DFT results

1. CoGd (I41/amd), (001)-oriented surface: r2SCAN work function φ 2.82 eV
2. GaZn2Sc (Pnma): r2SCAN formation energy from the elements -0.45 eV atom⁻¹
3. Cd4Na3SbS8 (P-43m), (210)-oriented surface: r²SCAN+rVV10 (remark: perhaps lowered by a distortion) surface formation energy 0.22 J m⁻²
4. V3TiLa2Na2O12 (R32): r2SCAN G 80 GPa, Young's modulus (Y) 212 GPa
5. Pb7C2 (P21/m): r2SCAN density 9.81 g/cm^3, energy above the lowest-energy combination of other phases 28 meV per atom, cohesive energy per atom 3.86 eV atom⁻¹, electronic density of states at the Fermi level N(EF) 0.39 per eV per atom
6. NbHfC (Pmn21): r2SCAN G 109 GPa, Young's modulus (Y) 278 GPa
7. Ti2BC (C2/m), (40-3)-oriented surface: r2SCAN work function φ 4.02 eV
8. HfSi3 (Pmma): r2SCAN mean atomic volume 17.4 Å³/atom
9. NaCaSb (P4/nmm): r2SCAN magnetic moment per atom 0.00 μB per atom
10. Cu3YO3 (Pnna): HSE06 magnetic moment per atom 0.00 μB per atom
11. TcBaO3 (Pm-3m): r2SCAN formation energy from the elements -2.41 eV atom⁻¹
12. H4Si9O16 (I-4): r²SCAN+rVV10 density 1.93 g/cm^3, energy above the lowest-energy combination of other phases 52 meV per atom, cohesive energy per atom 5.87 eV atom⁻¹
13. V2O5 (Cc): HSE06 calculated minimum direct band gap 3.19 eV [expt.: V2O5 (Pmmn): smallest direct gap 2.3 eV (powder, diffuse reflectance)]
14. Bi7CoO18B4 (P1): r²SCAN+rVV10 (remark: the magnetic order is undecided) maximum atomic magnetic moment μ_max 2.70 Bohr magnetons, μ_0M_s 0.00 T
15. Cr3BC (Cmcm): r2SCAN G 170 GPa, Young's modulus (Y) 402 GPa
16. In2B3 (Immm): r2SCAN formation energy from the elements 0.32 eV atom⁻¹
17. SiI4 (I-42m): HSE06 calculated minimum direct band gap 3.71 eV
18. VNb3ScMgN6 (P6322): PBEsol calculated electronic band gap 0.00 eV
19. GaIr4Fe3 (P4/mmm): r2SCAN density 15.44 g/cm^3, energy above the lowest-energy combination of other phases 6 meV per atom, cohesive energy per atom 5.94 eV atom⁻¹, electronic density of states at the Fermi level N(EF) 0.26 per eV per atom
20. MoSiO5 (P4/n): r2SCAN density 3.96 g/cm^3, energy above the lowest-energy combination of other phases 38 meV per atom, cohesive energy per atom 5.94 eV atom⁻¹
21. PdBaO2 (C2/c): the learned potential PET-MAD, at its own relaxed structure and not DFT's volume V after geometry optimisation with a machine-learned force field 18.76 Å³/atom, ML-potential energy of formation for structures optimised with the same potential -1.826 eV atom⁻¹, MLIP energy above competing phases (MLIP-relaxed structures) 1 meV per atom
22. Cu3AgS8 (R-3): r²SCAN+rVV10 formation energy from the elements -0.17 eV atom⁻¹
23. Fe8WTaSc2 (P3m1): r2SCAN maximum atomic magnetic moment μ_max 2.59 Bohr magnetons, μ_0M_s 1.13 T, modulus of the electron spin polarization P(EF) 35 %, FM stabilisation energy against the most favourable competing order 11.9 meV per magnetic atom
24. NiFeTb2C2 (P42/mnm): r2SCAN mean atomic volume 15.5 Å³/atom
25. CoNi4AsTe2 (R-3m): r2SCAN formation energy from the elements -0.11 eV atom⁻¹
26. WSnTiO7 (P21): r²SCAN+rVV10 calculated electronic band gap 1.89 eV
27. Mo3Cr3N5 (Cm): r²SCAN, harmonic minimum optical phonon frequency at q = 0 (r2SCAN, imaginary given as negative) 73 cm-1, frequency of the top phonon branch at Γ at the r2SCAN level, ignoring LO-TO splitting 667 cm-1, lowest cell-doubling phonon frequency (r2SCAN, negative if imaginary) 34 cm-1, most negative vibrational frequency with the r2SCAN meta-GGA (0 if all frequencies are real) 0 cm-1, maximum phonon energy ħω_max (r²SCAN) 671 cm-1, first moment of the normalized r2SCAN phonon density of states 373 cm-1
28. NbNiYO5 (Pc): r²SCAN+U mean atomic volume 11.9 Å³/atom
29. CuYS2 (P21/c): r2SCAN K0 87 GPa
30. AgFeO4Se (Pnma): r²SCAN+U+rVV10 formation energy from the elements -0.95 eV atom⁻¹
31. Mo2O3 (R-3c): r²SCANh magnetic moment per atom 0.00 μB per atom
32. α-B6O: derived from r²SCAN and from diffusion Monte Carlo on cohesion (with LDA's fixed nodes) DMC cohesive energy density 0.868 eV/Å³